Computed values

According to GFN1-xTB (tight binding), Cu<sub>2</sub>BrI [R3m] (remark: without LO-TO splitting) has a highest zone-center phonon of 192 cm⁻¹.
According to EAM (force field), CoAg [P-3m1] (remark: without LO-TO splitting) has a highest zone-center phonon of 279 cm⁻¹.
At the PET-OMat-S (machine-learned potential) level, PbSnSSe [Pmm2] (remark: without LO-TO splitting) shows a highest zone-center phonon of 97 cm⁻¹.
At the LDA level, zincblende BeSe (remark: without LO-TO splitting) shows a highest zone-center phonon of 523 cm⁻¹. In experiments on BeSe (F-43m), the highest zone-centre phonon is 501 cm⁻¹ (film, Raman scattering).
According to r²SCAN, B2 CoAl [Pm-3m] (remark: without LO-TO splitting) has a highest zone-center phonon of 351 cm⁻¹.
At the LDA level, trigonal Se [P3<sub>1</sub>21] (remark: doubtful: it relaxed to a cell whose proportions differ from the given one's by over 8%; without LO-TO splitting) shows a highest zone-center phonon of 199 cm⁻¹. Experiment gives it a highest zone-centre phonon of 29.5 meV, or 238 cm⁻¹ (trigonal, A1 mode, Raman).
At the LDA level, a 2D form of MoS<sub>2</sub> (remark: without LO-TO splitting) shows a highest zone-center phonon of 479 cm⁻¹.
At the r²SCAN level, BaZnF<sub>4</sub> [Cmc2<sub>1</sub>] (remark: without LO-TO splitting) shows a highest zone-center phonon of 485 cm⁻¹.
According to MACE-MPA-0+D3(BJ) (machine-learned potential), KBiHf<sub>2</sub>O<sub>6</sub> [Amm2] (remark: without LO-TO splitting) has a highest zone-center phonon of 769 cm⁻¹.
According to PET-OMat-S (machine-learned potential), B1 GeC (+3% biaxial strain in the (001) plane) (remark: without LO-TO splitting) has a highest zone-center phonon of 333 cm⁻¹.
At the PET-OMat-S (machine-learned potential) level, TiNb2CN2 [P-6m2] (remark: without LO-TO splitting) shows a highest zone-center phonon of 650 cm⁻¹.
According to PBEsol, HfZn<sub>2</sub> [Fd-3m] (on the lattice of HfW2) (remark: without LO-TO splitting) has a highest zone-center phonon of 227 cm⁻¹.
According to MACE-MPA-0 (machine-learned potential), Pd<sub>3</sub>Co<sub>5</sub>Si<sub>8</sub> [Cm] (remark: without LO-TO splitting) has a highest zone-center phonon of 389 cm⁻¹.
According to CHGNet 0.3.0 (machine-learned potential), Sn<sub>2</sub>STe [P4/mmm] (remark: without LO-TO splitting) has a highest zone-center phonon of 87 cm⁻¹.
At the PBEsol level, Na<sub>4</sub>SSe [P4/mmm] (remark: without LO-TO splitting) shows a highest zone-center phonon of 239 cm⁻¹.
At the PBE level, TiSiO<sub>4</sub> [Cmmm] (+2% biaxial strain in the (001) plane, other dimensions held) (remark: without LO-TO splitting) shows a highest zone-center phonon of 782 cm⁻¹.
At the SevenNet-l3i5 (machine-learned potential) level, LiAuB2C2 [P-3m1] (remark: without LO-TO splitting) shows a highest zone-center phonon of 1091 cm⁻¹.
According to PET-OMAD-S (machine-learned potential), TiWAl6 [P4/mmm] (-2.4% biaxial strain in the (001) plane, other dimensions held) (remark: without LO-TO splitting) has a highest zone-center phonon of 404 cm⁻¹.
At the PBEsol level, MgZn<sub>3</sub>O<sub>4</sub> [P3m1] (-1% uniaxial strain along [0001]) (remark: without LO-TO splitting) shows a highest zone-center phonon of 585 cm⁻¹.
At the PET-OMAD-S (machine-learned potential) level, GeGaSbSe<sub>4</sub> [I-4m2] (remark: without LO-TO splitting) shows a highest zone-center phonon of 218 cm⁻¹.
According to AM05, AlNbO<sub>4</sub> [Pnc2] (-2.25% biaxial strain in the (100) plane) (remark: without LO-TO splitting) has a highest zone-center phonon of 906 cm⁻¹.
At the PBE level, AlN (-3% uniaxial strain along [11-20]) (remark: without LO-TO splitting) shows a highest zone-center phonon of 716 cm⁻¹. Experiment gives AlN (F-43m) a highest zone-centre phonon of 646 cm⁻¹ (film, infrared spectroscopic ellipsometry).
According to PBE+D3(BJ), ZrMoS<sub>4</sub> [P-6m2] (-0.8% biaxial strain in the (0001) plane) (remark: without LO-TO splitting) has a highest zone-center phonon of 431 cm⁻¹.
At the r2SCAN+rVV10 level, half-Heusler YNiBi (-3% biaxial strain in the (001) plane) (remark: without LO-TO splitting) shows a highest zone-center phonon of 206 cm⁻¹.
According to MACE-MPA-0 (machine-learned potential), CoPd2Fe [Cm] (remark: without LO-TO splitting) has a highest zone-center phonon of 219 cm⁻¹.
At the PET-OMat-S (machine-learned potential) level, TiW<sub>2</sub>MoSi<sub>8</sub> [Cmmm] (remark: without LO-TO splitting) shows a highest zone-center phonon of 417 cm⁻¹.
According to PET-MAD-S 1.6 (machine-learned potential), Cs4SnS4 [P-43m] (remark: without LO-TO splitting) has a highest zone-center phonon of 318 cm⁻¹.
According to SevenNet-l3i5 (machine-learned potential), PdFe [Pm-3m] (remark: not the ground state; without LO-TO splitting) has a highest zone-center phonon of 198 cm⁻¹.
At the SevenNet-l3i5 (machine-learned potential) level, Pd<sub>2</sub>TeSe [P-6m2] (remark: without LO-TO splitting) shows a highest zone-center phonon of 248 cm⁻¹.
According to r²SCAN, HfMoN<sub>2</sub> [P-6m2] (+1% biaxial strain in the (0001) plane) (remark: without LO-TO splitting) has a highest zone-center phonon of 498 cm⁻¹.
According to PBEsol, Au<sub>4</sub>OS [P-43m] (remark: without LO-TO splitting) has a highest zone-center phonon of 541 cm⁻¹.
According to MACE-MPA-0 (machine-learned potential), Fe<sub>3</sub>CoNi<sub>2</sub>B<sub>6</sub> [Amm2] (remark: without LO-TO splitting) has a highest zone-center phonon of 717 cm⁻¹.